DFT results

DFT (PBE) predicts that Ga4AlSb2As3 (space group Cm) has a formation energy from the elements of -0.28 eV/atom.

DFT (PBEsol) gives WC-type niobium nitride(11-20) surface (space group P-6m2) (5.9 Å film) a near-Fermi-level density of states (DOS, window half-width ≈ 0.2 eV) of 0.627 states/eV per atom.

DFT (PBE) predicts that CoNiGeSi(001) surface (space group P2_1) (13.8 Å film) has an average nearest-neighbor distance of 2.343 angstrom, a distance between the top and bottom atomic planes of the slab of 12.70 angstrom and a shortest interatomic distance of 2.252 angstrom.

DFT-LDA gives cesium iodate (space group R3m) a calculated maximum bandgap in the neighbourhood of the Fermi energy of 2.922 eV and a calculated energy gap between occupied and unoccupied states of 2.922 eV. As measured, it has a band gap of 4.2 eV (powder).

optB88-vdW predicts that TlSe-type InTlTe2(101) surface (space group I4/mcm) (5.4 Å film) (remark: doubtful: the cells may differ in a second way, such as a distortion that only some of them made, so their differences needn't come from the stated change) has a calculated minimum direct energy gap of 1.264 eV.

PBE0@PBE gives CsCl-type cesium iodide(110) surface (9.6 Å film) a conduction band minimum below the vacuum level of 0.93 eV. In experiments on CsI (Pm-3m), the electron affinity is 0.1 eV.

DFT (PBEsol) gives InAlGa2P4(010) surface (space group Cm) (9.9 Å film) a conduction band minimum below the vacuum level of 4.01 eV.

optB88-vdW predicts that a sheet of MnBi2Te4 (space group R-3m) (2 layers) has a VBM depth below vacuum of 4.66 eV.